tetragonal Y5IrZn4 in P4/mmm / HSE06 hybrid DFT / calculated VBM–CBM gap 0.00 eV
tetragonal RuZn3 in I4/mmm / PET-OMat-S (machine-learned potential) / atomic volume 13.9 Å^3/atom; vs experiment: volume = 13.80 Å³/atom (293 K, diffraction)
tetragonal Mg2Y3Sc in P4/mmm, neutral V_Y (next to 8 Mg and 6 Y), simulation box of 54 atoms / HSE06 hybrid DFT / near-Fermi-level density of states (DOS, window half-width ≈ 0.4 eV) 0.998 states/eV per atom
tetragonal Sc4RuPd3(110) in P4/mmm, thickness t = 4.5 Å / r2SCAN meta-GGA / avg. NN distance r_NN 2.634 Å / slab thickness between the outermost nuclei 2.362 Å / shortest interatomic distance d_min 2.581 Å
Cd2HgTe3, (010) surface slab, ~14 Å thick ({110} of the parent cubic lattice) / DFT (PBEsol) / calculated VBM–CBM gap 0.80 eV
tetragonal Y2NiAl4Si2 in I4/mmm, neutral V_Y, 36-atom host supercell, chemical potentials taken from the elemental phases / TM (remark: doubtful: it includes the strain energy of another functional's geometry) / energy of formation 3.48 eV
Sc2Al in P63/mmc / r2SCAN meta-GGA / lattice parameter along the a axis 4.892 Å / c-axis length 6.166 Å; vs experiment: a = 4.888, c = 6.166 Å (Ni2In type, powder, X-ray diffraction)
PuPd2 in Fd-3m / SevenNet-0 (machine-learned potential) / ΔE_f -0.17 eV/atom